Simulation summary

- Al1 Fe1 La2 O6 (#148), neutral oxygen monovacancy, simulation box of 40 atoms: PBEsol (remark: not the ground state) calculated largest eigenvalue gap in the neighborhood of the Fermi level 0.247 eV, calculated energy gap between occupied and unoccupied states 0.000 eV
- Cl2 H1 La1 (#160), neutral hydrogen monovacancy, simulation box of 28 atoms: HSE06+D3(BJ) calculated largest eigenvalue gap in the neighborhood of the Fermi level 3.429 eV, calculated energy gap between occupied and unoccupied states 1.621 eV, total spin moment m$_{s}$ of the cell 1 μB, largest on-site spin moment 0.068 μB
- Y2SiMoO8 (C2), neutral Y vacancy (site 2 of 2), 24-atom cell: HSE06 (remark: doubtful) calculated largest eigenvalue gap in the neighborhood of the Fermi level 1.875 eV
- In5AlP3As3 (P1): TASK calculated largest eigenvalue gap in the neighborhood of the Fermi level 1.593 eV, calculated energy gap between occupied and unoccupied states 1.593 eV
- In6NP3As2 (Cm): r2SCAN0 calculated largest eigenvalue gap in the neighborhood of the Fermi level 0.624 eV, calculated energy gap between occupied and unoccupied states 0.624 eV
- HgGa4As4S (Cm), neutral As vacancy (site 4 of 4), 30-atom cell: SCAN+rVV10 calculated largest eigenvalue gap in the neighborhood of the Fermi level 0.240 eV, calculated energy gap between occupied and unoccupied states 0.000 eV
- fergusonite CaMoO$_{4}$, germanium substitutional on molybdenum, sublattice concentration 1/4: HISS (remark: doubtful) calculated largest eigenvalue gap in the neighborhood of the Fermi level 3.145 eV; vs observed: undoped CaMoO4 (I41/a): band gap = 3.87 eV (powder, optical band gap)
- calcium titanate-type MgAl$_{2}$O$_{4}$, antimony substitutional on aluminum, sublattice concentration 1/12: HLE17 calculated largest eigenvalue gap in the neighborhood of the Fermi level 3.506 eV, calculated energy gap between occupied and unoccupied states 3.506 eV
- LiNbO3-type ZnGeO$_{3}$ (#161), silicon substitutional on germanium, sublattice concentration 1/8: DD-r2SCANH calculated largest eigenvalue gap in the neighborhood of the Fermi level 4.902 eV, calculated energy gap between occupied and unoccupied states 4.902 eV
- O2 Si1 (#19): GW (G0W0 from r2SCAN) calculated largest eigenvalue gap in the neighborhood of the Fermi level 8.986 eV, calculated energy gap between occupied and unoccupied states 8.986 eV; vs observed: O2 Si1 (quartz, P3121): band gap = 9.0 eV (approximate)
- In3Ga5Se6S2 (Pm): DD-RSH-CAM calculated largest eigenvalue gap in the neighborhood of the Fermi level 1.898 eV, calculated energy gap between occupied and unoccupied states 1.898 eV
- Br1 I1 N2 Sr4 (#166), carbon substitutional on nitrogen, sublattice concentration 1/8: MS-PBEl (remark: doubtful) calculated largest eigenvalue gap in the neighborhood of the Fermi level 0.823 eV